## RbLi2InBr5Cl [P1], at 4 GPa
WC results
volume: 25.8 Å³ per atom

## La3CoAl3Si2 [P-62m]
PET-OMat-S (machine-learned potential) results
volume: 21.4 Å³ per atom

## KAgSe [Cmcm]
HSE12s results
volume: 30.4 Å³ per atom
expt.: KAgSe (P4/nmm): volume = 25.84 Å³/atom (diffraction)

## LuScNb2O8 [Cm]
HSE06 results
volume: 14.2 Å³ per atom

## epsilon-FeSi-type NiSi, uniaxial strain ε = +2.4% along [001]
HSE06 results
volume: 11.1 Å³ per atom
expt.: unstrained NiSi (Pnma): volume = 12.15 Å³/atom (diffraction)

## cubic HgTe [F-43m], uniaxial strain ε = +3% along [111]
PET-OMat-S (machine-learned potential) results
volume: 37.6 Å³ per atom
expt.: unstrained HgTe (F-43m): volume = 34.01 Å³/atom (diffraction)

## Ti3GaB [Pm-3m]
PET-OMat-S (machine-learned potential) results
volume: 15.4 Å³ per atom

## AlPO4 [P2_1], (001) biaxial strain, ε = +2.4%
PET-OMat-S (machine-learned potential) results
volume: 16.9 Å³ per atom
expt.: unstrained AlPO4 (P3121): volume = 12.86 Å³/atom (diffraction)